First-principles data

| Formula | Space group | Case | measured | Method | Remark | Result |
|---|---|---|---|---|---|---|
| α-quartz SiO$_2$ | P3$_2$21, No. 154 | +2% isotropic strain within the (0001) plane | unstrained SiO2 (quartz, P3121): static permittivity 4.5 (at 1.8 GHz) | PBEsol+D3(BJ)-ATM | - | static ε$_r$ 4.7 |
| ordered Mg$_{0.5}$Zn$_{0.5}$O | P3m1, No. 156 | +3.6% isotropic strain within the (0001) plane | Mg0.5Zn0.5O (alloy, P63mc): band gap 4.5 eV (film) | PBE+D3(BJ) | - | calculated lowest direct bandgap 1.714 eV |
| titanium niobium vanadium nitride (TiNbVN$_3$) | C2/c, No. 15 | - | - | PBE | - | mass density 6.616 g/cm³; mean nearest-neighbour distance 2.096 angstrom; a-axis length 5.269 angstrom; lattice parameter b 9.029 angstrom; c 5.213 angstrom; lattice parameter β (conventional cell) 108.8 deg |
| In2O2Te | I4/mmm | - | - | PBE+D3(BJ) | - | N(E) within ~0.2 eV of E$_F$ 0.205 states/eV per atom |
| ordered AlP$_{0.75}$As$_{0.25}$ | P$\bar{4}$m2, No. 115 | (001) in-plane biaxial strain of +2.25%, no out-of-plane cell relaxation | - | PBE | without LO-TO splitting | top zone-centre optical mode 428 cm-1 |
| SnGe4STe4 | R3m | +1.5% uniaxial strain along [11-20] | - | rev-vdW-DF2 | - | volume 27.3 A^3/atom |
| rock-salt SrTe | Fm-3m | +1.6% biaxial strain in the (001) plane | - | MACE-MPA-0 (machine-learned potential) | - | total energy per atom referenced to zero strain 5.028 meV atom⁻¹; average in-plane stress (tensile positive) 1.275 GPa |
| yttrium scandium nitride (YScN$_2$) | P4/mmm, No. 123 | - | - | HSE06 | - | calculated lowest direct bandgap 0.949 eV |
| Cs$_4$MgAs$_2$Cl$_{12}$ | R$\bar{3}$m, No. 166 | +1% isotropic strain within the (10$\bar{1}$0) plane | - | PBEsol | doubtful | reciprocal of the direction-averaged inverse hole effective mass 1.892 m0 |
| gold strontium tin oxide (Au$_2$SrSnO$_4$) | P$\bar{3}$m1, No. 164 | +2.4% isotropic strain within the (10$\bar{1}$0) plane | - | LDA | - | total energy per atom referenced to zero strain 8.744 meV atom⁻¹; average in-plane stress (tensile positive) 3.495 GPa |
| ordered Mg$_{0.75}$Zn$_{0.25}$O | Pm$\bar{3}$m, No. 221 | (001) in-plane biaxial strain of +2%, no out-of-plane cell relaxation | - | rigid-ion Morse (force field) | - | frequency of the lowest Γ-point optical mode (negative values denote imaginary frequencies) 159.4 cm-1 |
| titanium aluminum carbide (Ti$_5$Al$_2$C$_3$) | R$\bar{3}$m, No. 166 | +1.5% isotropic strain within the (0001) plane | - | r²SCAN | - | volume 13.5 A^3/atom |